First-principles data

ZnNa2SiSe2S2 [C2]
functional: HSE
remark: doubtful: it relaxed to a cell whose proportions differ from the given one's by over 8%
average electron effective mass: 0.26 m_e

Ga2SnTe [I-42d]
functional: r²SCAN
mean atomic volume: 30.0 Å³/atom

InSb-I, +2.4% strain applied along the [001] axis
functional: GGA-PBEsol
remark: without LO-TO splitting
highest phonon wavenumber at q = 0 (without LO–TO splitting): 172 cm⁻¹
experiment: unstrained InSb (zincblende, F-43m): highest zone-centre phonon 179.6 cm⁻¹ (300 K, polarized micro-Raman)

AlCu4Sc [F-43m]
functional: vdW-DF-C09
lowest optical phonon frequency at Γ (imaginary shown as negative): 92.96 cm⁻¹

AgTi2 [I4/mmm]
functional: AM05
mean atomic volume: 16.6 Å³/atom

Hf2Ti2SSe7 [P3m1], -1% biaxial strain in the (0001) plane
functional: vdW-DF2
mean atomic volume: 25.7 Å³/atom

PN2F5 [P1]
functional: rVV10
crystallographic density D_x: 2.011 g cm⁻³
mean distance to the closest neighbouring atom: 1.463 angstrom
smallest first-neighbour distance of fluorine: 1.568 angstrom
distance from F to its farthest first-shell neighbor: 1.610 angstrom

CuAl2-type In2Cu [I4/mcm]
functional: PET-OMAD-S (machine-learned potential)
mean atomic volume: 19.2 Å³/atom

laitakarite (Bi4Se3) [R-3m], +3% equibiaxial strain in (0001)
functional: DFT-LDA
remark: without LO-TO splitting
highest phonon wavenumber at q = 0 (without LO–TO splitting): 155 cm⁻¹

η-Sn4Au [Ccce], +1.6% strain applied along the [001] axis
functional: LDA (VWN)
average DOS within approximately ±0.2 eV of the Fermi level: 0.456 states/eV per atom

ZnLu2Mg [Fm-3m]
functional: MS0
calculated band gap E_g: 0.00 eV

AgZnCsSe2 [Cmme]
functional: GGA-PBEsol
average high-frequency dielectric constant: 5.838
long-wavelength index of refraction (isotropic average): 2.416